crystal & symmetry & case & functional & remark & result & experiment \\
\hline
Cs₂PbCl₅Br & I4mm & - & PET-MAD-S 1.6 (machine-learned potential) & - & lowest zone-center optical phonon frequency (negative if imaginary) 41.07 1/cm & - \\
Ga₂Sb₂Se₃Te₃ & Imm2 & - & HSE06 & doubtful: it includes the strain energy of another functional's geometry & E_f -0.06 eV per atom & - \\
LaTeSe₂O & P4/nmm & (001) plane strained biaxially by +0.75% & MACE-MPA-0 (machine-learned potential) & - & strain energy 1.178 meV/atom; average in-plane stress (σ_xx + σ_yy)/2 (tensile > 0) 1.035 GPa & - \\
RuAl₂ & Pnma & - & r²SCAN & - & N(E) within ~0.4 eV of E_F 0.361 states/eV per atom; G_H 94.58 GPa; Hill-averaged Young's modulus 241.0 GPa; relative energy E_rel (reference: Fddd structure) 96.07 meV/atom; VRH Poisson's ratio 0.274; speed of sound (longitudinal, polycrystalline) 7.003 km s⁻¹ & - \\
Sn₂ZrS₄Te₂ & P3̄m1 & - & HSE12s & - & theoretical band gap 0.00 eV & - \\
CeNiCd & P-62m & - & SevenNet-l3i5 (machine-learned potential) & - & volume per atom 20.7 Å3/atom & - \\
ZrVNi₂Ge₄ & P4mm & same cell size and shape as ZrTiNi₂Ge₄ & r²SCAN & - & net spin moment 0.22 μ_B/atom & - \\
C₄H₄Br₂HgN₂ & C2/c & - & GLLB-SC & doubtful & electron effective mass m* 0.75 m_e & - \\
Ti₃MoAl₂ & P4/mmm & P = 8 GPa & PET-MAD-S 1.6 (machine-learned potential) & - & volume per atom 15.1 Å3/atom & - \\
EuSe₂ & P4/nmm & same cell size and shape as LaSe₂ & WC & - & net spin moment 2.11 μ_B/atom & unstrained EuSe2 (tetragonal, I4/mcm): saturation moment per atom 2.333 μB (single crystal, in a saturating field, 2 K, isothermal magnetisation) \\
FePSe & P2₁/c & - & GAM & - & electron effective mass m* 2.16 m_e & - \\
Ti₃VO₈ & Immm & (100) plane strained biaxially by +0.75% & r²SCAN & - & largest on-site spin moment 0.970 μ_B; strain energy 1.199 meV/atom; average in-plane stress (σ_xx + σ_yy)/2 (tensile > 0) 2.795 GPa & - \\
RbK4AuAs2 & R-3m & - & HSE06 & - & theoretical lowest direct band-gap energy E_dir 1.623 eV & - \\
MgPb₂ZnTe₄ & P3m1 & same cell size and shape as MgHg₂ZnTe₄ & TPSS & - & N(E) within ~0.2 eV of E_F 0.046 states/eV per atom & - \\
Al₈P₅Sb₃ & Amm2 & - & HSE06 & - & E_f -0.50 eV per atom & - \\
Ru₃Mo₃Ni₂ & P4mm & - & HSE06 & without LO-TO splitting & highest-frequency Γ mode without LO–TO splitting 256 1/cm & - \\